With DFT-r2SCAN, we obtain for sodium holmium sulfide (NaHoS2) (R-3m) an atomic volume of 22.3 Å3/atom. Experimentally, it has a volume of 22.39 Å³/atom (293 K, diffraction).